Computed values

We ran r2SCAN meta-GGA on AgBaCoH6 (space group F-43m) and found that its mean atomic volume is 11.1 Å³ per atom.

We ran PET-OMat-S (machine-learned potential) on In4BNP4 (space group R3m) and found that its mean atomic volume is 21.2 Å³ per atom.

We ran r2SCAN meta-GGA on Mg2Hf4CN (space group P-3m1) (remark: doubtful) and found that its mean atomic volume is 17.6 Å³ per atom.

When MnPtNiSn (space group F-43m) (under an applied pressure of 4 GPa) is calculated with DFT (PBEsol), the mean atomic volume is 14.5 Å³ per atom.

We ran rev-vdW-DF2 on In4GaN4Sb (space group R3m) and found that its mean atomic volume is 17.8 Å³ per atom.

We ran DFT (PBEsol) on Sc2S3 (scandium(III) sulfide) (space group Fddd) (under an applied pressure of 1 GPa) and found that its mean atomic volume is 20.2 Å³ per atom.

We ran PET-OMAD-S (machine-learned potential) on KAsZr2O6 (space group Amm2) (under an applied pressure of 6 GPa) and found that its mean atomic volume is 13.5 Å³ per atom.

When Rb2K2CdBi2 (space group R-3m) is calculated with DFT (PBEsol), the mean atomic volume is 47.8 Å³ per atom.

We ran r2SCAN meta-GGA on Cd2PtSn (space group Cmc21) (-0.5% uniaxial strain along [001]) and found that its mean atomic volume is 21.0 Å³ per atom.

When Nb2W3S2Se8 (space group P3m1) is calculated with rev-vdW-DF2, the mean atomic volume is 20.3 Å³ per atom.

We ran r2SCAN meta-GGA on NbV3O10 (space group P1) and found that its mean atomic volume is 12.6 Å³ per atom.

When SrGeF6 (space group R-3m) is calculated with r2SCAN meta-GGA, the mean atomic volume is 12.4 Å³ per atom.

When Sr2PtZn3Ga4 (space group P-4m2) is calculated with PET-OMat-S (machine-learned potential), the mean atomic volume is 20.9 Å³ per atom.

We ran r2SCAN+D3(BJ) on C6H6In2F2O4 (space group P-1) (at 1 GPa) and found that its mean atomic volume is 10.2 Å³ per atom.

We ran MACE-MPA-0 (machine-learned potential) on Sc3AuGa3Ge2 (space group P-62m) and found that its mean atomic volume is 18.2 Å³ per atom.

We ran DFT (PBEsol) on Zr2S (space group P63/mmc) and found that its mean atomic volume is 19.7 Å³ per atom.

When TiHfCr (space group Imma) is calculated with MACE-MPA-0 (machine-learned potential), the mean atomic volume is 16.7 Å³ per atom.

We ran revTPSS on LaScOSe2 (space group P4/nmm) and found that its mean atomic volume is 22.2 Å³ per atom.

When SrCuTeF (space group P4/nmm) is calculated with SevenNet-0 (machine-learned potential), the mean atomic volume is 21.2 Å³ per atom.

We ran GFN1-xTB (tight binding) on Ga4TiO8 (space group C2/m) (under an applied pressure of 2 GPa) and found that its mean atomic volume is 11.2 Å³ per atom.

When Ti3Al (space group P63/mmc) (+1.2% biaxial strain in the (10-10) plane) is calculated with HSE06 hybrid DFT, the mean atomic volume is 16.6 Å³ per atom. Experimentally, unstrained Ti3Al (P63/mmc) has a volume of 16.72 Å³/atom (300 K, diffraction).

We ran DFT (PBEsol) on Ti2NbHfSi4 (space group Pmmm) and found that its mean atomic volume is 15.2 Å³ per atom.

We ran PET-OMat-S (machine-learned potential) on CsRb3Cu2Sn2 (space group Pm) (-0.5% biaxial strain in the (010) plane) and found that its mean atomic volume is 41.1 Å³ per atom.

We ran EAM (force field) on Au5Cu3 (space group I4mm) and found that its mean atomic volume is 15.1 Å³ per atom.

We ran DFT (PBEsol) on Hf2MoTiO8 (space group C222) and found that its mean atomic volume is 12.8 Å³ per atom.

When ZnHfS3 (space group R-3) (under an applied pressure of 6 GPa) is calculated with PET-OMat-S (machine-learned potential), the mean atomic volume is 18.9 Å³ per atom.

We ran HSE06 hybrid DFT on cubic potassium hexachlororhenate (remark: not the ground state) and found that its mean atomic volume is 27.7 Å³ per atom. As measured, it has a volume of 26.64 Å³/atom (diffraction).

We ran HSE06+D3 on CdClI (space group P21/m) and found that its mean atomic volume is 32.6 Å³ per atom.

We ran r2SCAN meta-GGA on Nb7Ge (space group I4/mmm) (uniaxial [110] strain of +1.5%) and found that its mean atomic volume is 17.7 Å³ per atom.

When Au5In (space group R32) is calculated with DFT (PBEsol), the mean atomic volume is 17.6 Å³ per atom.

When Ca2HgO2Br2 (space group C2/m) is calculated with MACE-MPA-0+D3(BJ) (machine-learned potential), the mean atomic volume is 21.0 Å³ per atom.

We ran HSE06 hybrid DFT on Cu3Li (space group Pm-3m) and found that its mean atomic volume is 12.1 Å³ per atom.